compound, symmetry, case, lab value, method, volume [Å³/atom]
MoTiN2, R-3m, under an applied pressure of 6 GPa, -, r²SCAN, 10
GeSb2S4, I-4m2, -, -, GGA-PBEsol, 22
SnSb2Te4, R-3m, +0.8% equibiaxial strain in (0001), unstrained SnSb2Te4 (R-3m): volume 31.94 Å³/atom (diffraction), rev-vdW-DF2, 33
AlGa3N4, Cm, +1% equibiaxial strain in (001), -, GGA-PBE, 12
TaScB4, Pmmm, -0.5% equibiaxial strain in (001), -, PET-OMAD-S (machine-learned potential), 9
Nb3Ta2ZrN6, C2/m, -, -, GGA-PBEsol, 11
Sn5Co2Y3Ge2, Cmmm, -, -, GGA-PBE, 22
Zn3S2Se, I-4m2, -0.5% biaxial strain in the (001) plane, -, PET-OMAD-S (machine-learned potential), 20